Computed values

## Co3CuAl2 (P4mm), (001) in-plane biaxial strain of +3%, no out-of-plane cell relaxation
HSE06 results
magnetization M: 0.88 μB per atom

## Zr2Co (I4/mcm)
MACE-MPA-0 (machine-learned potential) results
atomic volume: 18.5 A^3/atom
measured: volume = 18.62 Å³/atom (diffraction)

## Hf3Si2 (P4/mbm), -1% biaxial strain in the (001) plane
HSE06 results
atomic volume: 17.8 A^3/atom

## YHf2N3 (P-3m1)
r²SCAN results
ρ0λ along c: 11.18 10⁻¹⁶ Ω m²

## CSi11 (Pmm2)
r²SCAN results
atomic volume: 18.2 A^3/atom

## ScTl2InCl6 (R3), uniaxial strain ε = -3% along [1-100]
GGA-PBEsol results
strain energy per atom: 0.709 meV per atom
applied uniaxial stress (σ > 0 for tension): -0.237 GPa

## gamma-cuprous bromide
GGA-PBEsol results
VRH shear modulus G: 12.49 GPa
Young's modulus (Voigt–Reuss–Hill average): 34.83 GPa
elastic constant C11: 64.24 GPa
elastic constant C12: 50.35 GPa
elastic constant C44: 18.49 GPa
measured: C11 = 43.5 GPa, C12 = 34.9 GPa, C44 = 14.7 GPa

## Cd4Zn2SeS3Te2 (C2)
GGA-PBEsol results
remark: doubtful
harmonic mean of the directional hole effective masses: 0.196 m0

## Ba2Cd6BiSb (Amm2)
HSE06 results
theoretical band gap: 0.00 eV

## Ca4SeSF4 (C2/m)
LDA results
atomic volume: 16.6 A^3/atom

## SrCa2PbTe3Se (Pm)
GGA-PBEsol results
harmonic mean of the directional hole effective masses: 0.520 m0
VRH shear modulus G: 23.96 GPa
Young's modulus (Voigt–Reuss–Hill average): 60.26 GPa
maximum zone-centre vibrational frequency of the computational cell: 206.0 1/cm
ΔE_mix vs. P2/m SrCa2PbTe4 and P2/m SrCa2PbSe4: 19.02 meV per atom
Voigt-Reuss-Hill Poisson ratio ν_VRH: 0.258

## SnPbBe2SeTe3 (Pm)
BEEF-vdW results
remark: doubtful: the gap is so narrow that the bands may be inverted
harmonic mean of the directional hole effective masses: 0.290 m0

## Hf3TaCN3 (Pm-3m)
r2SCAN+SOC results
atomic volume: 11.5 A^3/atom

## CuPdP (P4/nmm)
HSE06 results
remark: doubtful: it includes the strain energy of another functional's geometry
heat of formation: -0.22 eV per atom

## AlB3SbAs3 (Cm)
GGA-PBEsol results
theoretical band gap: 0.19 eV

## Ca4P2IBr (P2/m)
GGA-PBEsol results
harmonic mean of the directional hole effective masses: 0.725 m0
VRH shear modulus G: 22.85 GPa
Young's modulus (Voigt–Reuss–Hill average): 56.91 GPa
Voigt-Reuss-Hill Poisson ratio ν_VRH: 0.245
polycrystalline longitudinal elastic wave velocity vl: 4.581 km s⁻¹

## Pt2B (P63/mmc), +2.25% shear, axes [0001] and [11-20]
PET-OMat-S (machine-learned potential) results
remark: without LO-TO splitting
highest-frequency Γ mode without LO–TO splitting: 474 1/cm

## Fe2CoNi5 (P2/m)
EAM (force field) results
polycrystalline shear wave velocity: 2.776 km s⁻¹
Debye temperature from elastic constants: 414.7 K

## HfZrTi2Ta4Ge4 (Amm2)
r²SCAN results
atomic volume: 17.8 A^3/atom

## Cd2HgSeTe2 (Imm2)
r²SCAN results
theoretical band gap: 0.43 eV

## Cd4ZnSe5 (I-4m2)
GGA-PBEsol results
harmonic mean of the directional hole effective masses: 0.150 m0
VRH shear modulus G: 17.23 GPa
Young's modulus (Voigt–Reuss–Hill average): 46.75 GPa
elastic constant C11: 81.90 GPa
elastic constant C12: 32.28 GPa

## rock-salt calcia, (111)-plane biaxial strain: -0.8%
SevenNet-l3i5 (machine-learned potential) results
atomic volume: 14.0 A^3/atom
measured: unstrained CaO (Fm-3m): volume = 13.92 Å³/atom (298 K, diffraction)

## Ba2LiO2Br (R-3m)
r2SCAN+D4 results
total (electronic + ionic) dielectric constant: 8.3

## Sc6TaVO2 (Fm-3m)
GGA-PBEsol results
density of states within about 0.2 eV of the Fermi energy: 0.997 states/eV per atom
electron spin polarization in an energy window around EF: -38.48 %
VRH shear modulus G: 51.23 GPa
Young's modulus (Voigt–Reuss–Hill average): 132.7 GPa
elastic constant C11: 148.1 GPa
elastic constant C12: 88.14 GPa

## LaAgCuZn3 (Amm2)
HSE06 results
density of states within about 0.4 eV of the Fermi energy: 0.410 states/eV per atom

## CsLi2Sb (Amm2)
HSE06 results
theoretical smallest direct gap: 1.247 eV

## 10H-SiC (P3m1), at 4 GPa
optB86b-vdW results
theoretical smallest direct gap: 3.147 eV
measured: SiC (3C, F-43m) at ambient pressure: smallest direct gap = 6.0 eV (298 K)

## Ta2W3Ni (R-3m)
mBEEF results
density of states within about 0.2 eV of the Fermi energy: 1.235 states/eV per atom

## CaFe2S4 (I4/m)
r²SCAN results
heat of formation: -1.01 eV per atom

## MoNi3 (Pmmm)
r²SCAN results
remark: without LO-TO splitting
highest-frequency Γ mode without LO–TO splitting: 270 1/cm

## LaSiAl3 (I4mm), lattice parameters set to LaGaAl3 values
GGA-PBEsol results
theoretical band gap: 0.00 eV

## Lu2TeH4 (R-3m)
GGA-PBEsol results
heat of formation: -0.82 eV per atom